First-principles data

A neutral vacant Bi site in Ga$_2$BiSe$_4$ [P4/nnc, no. 126] (28 atoms/cell) was studied in PBE0 (remark: doubtful: the moment doesn't fit the electron count, so bands are partly filled on this k-mesh), where its theoretical widest gap near the Fermi level equals 1.685 eV, its theoretical gap between filled and empty levels equals 0.000 eV, its net spin moment of the cell equals 0.500 μB and its largest spin moment on one atom equals 0.073 μB. Within WC, SnGeO$_4$ [I-4m2, no. 119] is found to have a theoretical widest gap near the Fermi level of 1.282 eV and a theoretical gap between filled and empty levels of 1.282 eV. Ga$_2$SeS [P-6m2, no. 187] was studied in LDA, where its theoretical widest gap near the Fermi level equals 0.823 eV and its theoretical gap between filled and empty levels equals 0.823 eV. Within optB88-vdW, Rb incorporated on the K sublattice in perovskite potassium magnesium hydride (1 in every 8 substituted) is found to have a theoretical widest gap near the Fermi level of 2.670 eV and a theoretical gap between filled and empty levels of 2.670 eV. N incorporated on the O sublattice (next to 1 W) in MoWO$_6$ [P4mm, no. 99] (1 in every 24 substituted) was studied in r²SCANh, where its theoretical widest gap near the Fermi level equals 0.474 eV, its theoretical gap between filled and empty levels equals 0.000 eV, its net spin moment of the cell equals 1 μB and its largest spin moment on one atom equals 0.544 μB. Br incorporated on the S sublattice (site 4 of 5) in a sheet of W$_2$MoS$_5$Se (1 in every 15 substituted) was studied in WC, where its theoretical widest gap near the Fermi level equals 1.265 eV and its theoretical gap between filled and empty levels equals 0.143 eV. Within r2SCAN, a neutral Se-on-S antisite (site 2 of 3) in Pb6S5Se [P-3m1] (36-atom cell) is found to have a theoretical widest gap near the Fermi level of 0.522 eV and a theoretical gap between filled and empty levels of 0.522 eV. Se incorporated on the S sublattice in BiSbSTe$_2$ [R3m, no. 160] (1 in every 7 substituted) was studied in HSE06@PBE, where its theoretical widest gap near the Fermi level equals 0.315 eV and its theoretical gap between filled and empty levels equals 0.315 eV. A neutral Cd interstitial in Cd3S2Se [P3m1] (36-atom cell) was studied in r2SCAN, where its theoretical widest gap near the Fermi level equals 0.789 eV and its theoretical gap between filled and empty levels equals 0.211 eV. Within HSE03, a neutral vacant S site in barium disulfide [C2/c, no. 15] (24 atoms/cell) is found to have a theoretical widest gap near the Fermi level of 2.441 eV and a theoretical gap between filled and empty levels of 2.441 eV. When BaS2 (C2/c) is measured, the band gap is 2.7 eV (film, 295 K, optical transmission). Within HSE06@PBE, a neutral Al-on-In antisite (site 3 of 4) in In4AlAsP4 [Cm] (30-atom cell) is found to have a theoretical widest gap near the Fermi level of 1.222 eV and a theoretical gap between filled and empty levels of 1.222 eV. A neutral H interstitial in t-selenium (27 atoms/cell) was studied in PBE0, where its theoretical widest gap near the Fermi level equals 0.217 eV and its theoretical gap between filled and empty levels equals 0.000 eV. In experiments on undoped Se (P3121), the band gap is 1.74 eV. Within PBEsol+D3, Cl incorporated on the Se sublattice in Ga$_2$TeSe [R3m, no. 160] (doped with 7.69% chlorine, biaxially strained by -1% in the ordered crystal's own (0001) plane) is found to have a theoretical widest gap near the Fermi level of 0.412 eV and a theoretical gap between filled and empty levels of 0.000 eV. When GaTe0.5Se0.5 (alloy, monoclinic, C2/m) is measured, the band gap is 1.8 eV (nanostructure, photoluminescence). Within LDA, TaNbO$_5$ [Pm, no. 6] is found to have a theoretical widest gap near the Fermi level of 1.800 eV and a theoretical gap between filled and empty levels of 1.800 eV. Within PBE, C incorporated on the N sublattice (next to 3 V) in Sb$_3$V$_3$N$_8$ [R3, no. 146] (1 in every 16 substituted) is found to have a theoretical widest gap near the Fermi level of 0.383 eV and a theoretical gap between filled and empty levels of 0.168 eV. Within LDA, Sb substituting for Si (site 4 of 5) in TiSiC2 [Cm] (20% Sb) is found to have a theoretical widest gap near the Fermi level of 0.808 eV and a theoretical gap between filled and empty levels of 0.000 eV. Within PBEsol, cubic calcium titanium oxide is found to have a theoretical widest gap near the Fermi level of 1.888 eV and a theoretical gap between filled and empty levels of 1.888 eV. When CaTiO3 (Pnma) is measured, the band gap is 3.4 eV (single crystal). A neutral Ag-on-Cr antisite (site 2 of 2) in AgInCr$_2$O$_8$ [I-4, no. 82] (24 atoms/cell) was studied in PBE+U, where its theoretical widest gap near the Fermi level equals 0.229 eV and its theoretical gap between filled and empty levels equals 0.000 eV. Mg2H2O3 [P-3m1] was studied in HSE06@PBE, where its theoretical widest gap near the Fermi level equals 6.012 eV and its theoretical gap between filled and empty levels equals 6.012 eV. Within HSE06@PBE, the neutral Ge self-interstitial in 6H-germanium carbide (36 atoms/cell) is found to have a theoretical widest gap near the Fermi level of 0.980 eV and a theoretical gap between filled and empty levels of 0.980 eV. A neutral vacant Cd site in HCdOCl [P6$_3$mc, no. 186] (32 atoms/cell) was studied in RPBE, where its theoretical widest gap near the Fermi level equals 3.085 eV and its theoretical gap between filled and empty levels equals 0.000 eV. HZO [P-4m2, no. 115] ((001) biaxial strain, ε$_∥$ = -1%) was studied in HSE06@PBE, where its theoretical widest gap near the Fermi level equals 6.353 eV and its theoretical gap between filled and empty levels equals 6.353 eV. In incorporated on the Sn sublattice in Sn$_2$SiGeC$_4$ [P-4m2, no. 115] (1 in every 8 substituted) was studied in HSE06, where its theoretical widest gap near the Fermi level equals 1.270 eV, its theoretical gap between filled and empty levels equals 0.000 eV, its net spin moment of the cell equals 0.997 μB and its largest spin moment on one atom equals 0.132 μB. Within PBEsol+D3, Sb incorporated on the P sublattice (site 3 of 5) in In$_2$GaAl$_2$P$_5$ [Cm, no. 8] (1 in every 15 substituted) is found to have a theoretical widest gap near the Fermi level of 1.200 eV and a theoretical gap between filled and empty levels of 1.200 eV. MoSBr [F-43m, no. 216] was studied in HSE06@PBE, where its theoretical widest gap near the Fermi level equals 1.710 eV and its theoretical gap between filled and empty levels equals 1.710 eV. Within HSE06, monoclinic tungstic oxide [P2$_1$/c, no. 14] is found to have a theoretical widest gap near the Fermi level of 2.391 eV and a theoretical gap between filled and empty levels of 2.391 eV. Experimentally, it has a band gap of 2.7 eV (n-type). Within HSE06@PBE, beryllium bromide [Ibam, no. 72] is found to have a theoretical widest gap near the Fermi level of 6.527 eV and a theoretical gap between filled and empty levels of 6.527 eV. A neutral In vacancy in Sc3InN4 [Pm-3m] (32-atom cell) was studied in LDA (remark: doubtful), where its theoretical widest gap near the Fermi level equals 0.301 eV. Within HSE06, MgZn$_2$Te$_3$ [P3m1, no. 156] is found to have a theoretical widest gap near the Fermi level of 2.236 eV and a theoretical gap between filled and empty levels of 2.236 eV. Within r²SCAN+rVV10, In$_8$O$_{11}$N [P1, no. 1] (middle dopant pair) (remark: doubtful: the cells may differ in a second way, such as a distortion that only some of them made, so their differences needn't come from the stated change) is found to have a theoretical widest gap near the Fermi level of 0.807 eV and a theoretical gap between filled and empty levels of 0.807 eV. Within PBEsol, Ge incorporated on the Al sublattice in yttrium orthoaluminate [R32, no. 155] (1 in every 8 substituted) is found to have a theoretical widest gap near the Fermi level of 1.988 eV and a theoretical gap between filled and empty levels of 0.170 eV. Within PBEsol, Au substituting for Mg in K2NiF4-type Rb2MgF4 [I4/mmm] (1 in 5) is found to have a theoretical widest gap near the Fermi level of 2.768 eV and a theoretical gap between filled and empty levels of 0.577 eV.